Compound	Space group	Case	Theory	Remark	Result	measured
InAl₂N₂Sb	No. 8	-	r²SCAN	-	volume per atom 18.2 Å3/atom	-
Sr4Ga6O12S	I-43m	-	r²SCAN	-	bulk modulus K 83 GPa	-
CuNCO	No. 63	-	GW (G0W0@r2SCAN)	-	theoretical smallest direct gap 3.242 eV	-
Si₄AsN₃O₂	No. 1	P1 chemical order, 46% hetero-pairs	HSE06	-	total energy minus that of the P1 configuration in which 54% of pairs are unlike 0.000 meV per atom	-
InGa₆N₄As₃	No. 160	under biaxial strain of -0.5% in the (0001) plane	r²SCAN	-	strain perpendicular to the (0001) plane 0.267 %	-
CdHgZn₂Te₄	No. 6	-	HSE06	-	theoretical smallest direct gap 1.259 eV; harmonic average of the effective mass of holes over crystal directions 0.213 mₑ	-
NiCr2SnO6	R3	+0.75% biaxial strain in the (11-20) plane	rigid-ion Morse (force field)	-	energy difference ΔE with respect to the unstrained lattice 1.270 meV per atom; direction-averaged in-plane stress σip (positive for tension) 2.563 GPa	-
Ba₄Al₆O₁₂S	No. 217	-	r²SCAN	doubtful	harmonic average of the effective mass of holes over crystal directions 5.766 mₑ	-
Ta₇VC₄	No. 6	-	PET-MAD-S 1.6 (machine-learned potential)	without LO-TO splitting	maximum zone-center phonon frequency (no LO-TO splitting) 702 cm^-1	-
Ti₂FeIr₂PdZnGa	No. 24	uniaxial strain ε = +2.4% along [100]	PBEsol	-	magnetic moment 0.02 Bohr magnetons per atom	-
WTi₃O₈	No. 71	under biaxial strain of -1.2% in the (001) plane	MACE-MPA-0 (machine-learned potential)	-	volume per atom 10.9 Å3/atom	-
HgI	No. 139	at 1 GPa	BEEF-vdW	-	volume per atom 37.8 Å3/atom	HgI (I4/mmm) at ambient pressure: volume 35.39 Å³/atom (diffraction)
Ni₃Fe₄	No. 139	-	MACE-MPA-0 (machine-learned potential)	-	modulus of rigidity (Hill average) 50.33 GPa; polycrystalline Young's modulus (Hill) 138.0 GPa; elastic stiffness constant C11 190.3 GPa; elastic stiffness constant C12 176.1 GPa; elastic stiffness constant C13 168.5 GPa; elastic stiffness constant C33 201.3 GPa	-
Pb4CdSe2Te3	I4mm	-	PBEsol	doubtful: the gap is so narrow that the bands may be crossed or inverted	theoretical band-gap energy 0.10 eV	-
YCrNi₄	No. 216	-	PET-OMat-S (machine-learned potential)	-	E_form -0.16 eV per atom	-
LaCu₆As₂	No. 123	-	r²SCAN	-	E_form -0.39 eV per atom	-
Mn2Fe3Sn3	Pmmm	-	r²SCAN	-	volume per atom 16.3 Å3/atom	-
C4H3N3	Pc	+3% uniaxial strain along [001]	rVV10	doubtful	harmonic average of the effective mass of holes over crystal directions 4.798 mₑ	-
pavonite (AgBi₃S₅)	-	under biaxial strain of +1.5% in the (100) plane	r²SCAN	-	unit-cell parameter a 13.29 Å; unit-cell parameter b 4.098 Å; c 16.85 Å; crystal density 6.513 g/cm3; mean nearest-neighbour distance 2.643 Å; smallest first-neighbour distance of sulfur 2.550 Å	AgBi3S5 (C2/m): a = 13.305, b = 4.042, c = 16.417 Å (X-ray diffraction, on the paper's own axes); unstrained AgBi3S5 (pavonite, C2/m): density 6.8 g/cm³ (synthetic)
Nb₄ZrFe₅	No. 123	at 6 GPa	r²SCAN	-	electronic density of states near the Fermi level (within about 0.2 eV) 0.766 states/eV per atom; spin polarization near the Fermi level 43.29 %; modulus of rigidity (Hill average) 67.51 GPa; polycrystalline Young's modulus (Hill) 180.7 GPa; elastic stiffness constant C11 292.4 GPa; elastic stiffness constant C12 134.7 GPa	-
SrTaNO₂	No. 26	uniaxial strain ε = +1% along [010]	PBEsol	-	median optical transition energy E_med 5.570 eV; energy difference ΔE with respect to the unstrained lattice 0.910 meV per atom; uniaxial stress σ (positive in tension) 2.356 GPa	-
K₂FeSe₂	No. 72	-	r²SCAN	-	E_form -1.06 eV per atom	-
Ag₂Cu₂Zn	No. 166	-	PET-OMat-S (machine-learned potential)	without LO-TO splitting	maximum zone-center phonon frequency (no LO-TO splitting) 219 cm^-1	-
LuFeC₂	No. 129	-	r2SCAN+rVV10	-	theoretical band-gap energy 0.00 eV	-
Ca₂SnSiP₄	No. 82	-	SCAN0	-	theoretical band-gap energy 2.98 eV	-
Hf3Nb2N5	C2/m	-	PBEsol	-	E_form -1.70 eV per atom	-
C₆H₁₀Cl₄N₄Pt	No. 2	-	r2SCAN+D3(BJ)	-	volume per atom 12.3 Å3/atom	volume 12.77 Å³/atom (293 K, diffraction)
C6H2Cl2O4	P21/c	+2% biaxial strain in the (001) plane, other dimensions held	r²SCAN	-	theoretical smallest direct gap 1.298 eV	-
C₆H₁₂Se₂	No. 2	at 0.5 GPa	HSE06+D3	doubtful	harmonic average of the effective mass of holes over crystal directions 4.355 mₑ	-
Y₂Se₃	No. 164	+0.75% shear deformation between [11̄00] and [0001]	HISS	-	strong-absorption onset (α = 10 μm⁻¹) 3.038 eV; reflectance (589 nm) 25.66 %; refractive index at 589 nm 3.054; Im(ñ) at 589 nm 0.000; refractive index at 193 nm 2.230; Im(ñ) at 193 nm 2.115	-
Sc₂Pt₁₁AuIn₂	No. 139	-	vdW-DF-cx	-	electronic density of states near the Fermi level (within about 0.4 eV) 0.539 states/eV per atom	-
gamma-MnS	P63mc	-	r²SCAN	not the ground state	volume per atom 22.5 Å3/atom	MnS (F-43m): volume 21.95 Å³/atom (diffraction)